- Mg₁₄MnGa (#187), neutral Ga-on-Mg antisite defect (Ga_Mg) (next to 1 Ga, 10 Mg and 1 Mn), calculated in a cell of 48 atoms: r²SCAN DOS near EF (about ±0.4 eV) 0.392 states/eV per atom, spin polarisation near the Fermi level -16.84 %, largest local spin magnetic moment μ_spin 4.367 μB
- InGaN2 (Cc), Al substituting for In (site 1 of 2), 1 in 12: GGA-PBEsol (remark: doubtful: the cell isn't fully relaxed) calculated max. energy gap near EF 0.648 eV, calculated electronic gap between occupied and empty levels 0.648 eV [experimental value: In0.5Ga0.5N (alloy, wurtzite, P63mc): band gap = 1.75 eV (film, 295 K, optical absorption)]
- double perovskite MgLa₂IrO₆: GGA-PBEsol DOS near EF (about ±0.4 eV) 0.503 states/eV per atom, spin polarisation near the Fermi level -32.59 %, largest local spin magnetic moment μ_spin 0.458 μB [experimental value: ordered moment = 0.6 μB (for Ir, new refinement of earlier neutron powder data)]
- TaMoS₃Se (#160), As-for-Se substitution (As_Se), 1 out of 4: r²SCAN+D3(BJ) energy of substitution 1.55 eV
- Zn₂SbPI₂ (#6): rev-vdW-DF2 volume per atom 30.7 Å3/atom
- NbWMo₄ (#35), (100) surface plane, 7.9 Å slab: r²SCAN DOS near EF (about ±0.2 eV) 0.827 states/eV per atom
- Hf₆PtSe₂ (#189): GGA-PBEsol lowest q = 0 optical phonon frequency ν_opt (minus sign if imaginary) 62.97 cm⁻¹
- ZrGe₂O₆ (#162): rigid-ion Morse (force field) isotropic shear modulus μ (Hill approximation) 150.5 GPa, VRH Young's modulus 379.8 GPa, C11 485.9 GPa, C12 173.4 GPa, C13 175.7 GPa, C33 385.2 GPa
- FeCo₃Ga₂ (#123), (110) surface plane, 8.0 Å slab: SCAN+rVV10 (remark: doubtful: it includes the strain energy of another functional's geometry) surface energy γ 2.24 J/m2
- BeHg₃S₄ (#215): r²SCAN absorption edge at α = 10 μm⁻¹ 2.320 eV, reflectance at 589 nm 26.35 %, real part of the complex refractive index at 589 nm 3.062, k at 589 nm 0.363, real part of the complex refractive index at 193 nm 2.292, k at 193 nm 1.449
- Cd₂SeTe (#8), neutral native Cd interstitial (Cdᵢ), calculated in a cell of 32 atoms: r²SCAN calculated max. energy gap near EF 0.530 eV, calculated electronic gap between occupied and empty levels 0.000 eV
- Hf₂Ti₂Te₅SSe₂ (#1): DFT-LDA (remark: doubtful: it includes the strain energy of another functional's geometry) mixing energy relative to HfTiS₃Se and HfTiTe₃Se in the Cm structure 15.69 meV/atom